MgOs3B4 (Cmcm): calculated and measured properties

Volume. In the lab it is 10.53 Å³/atom (diffraction). Calculations give 10.64 Å³/atom with PBE, 10.5 Å³/atom with r2SCAN and 10.45 Å³/atom with r2SCAN+rVV10.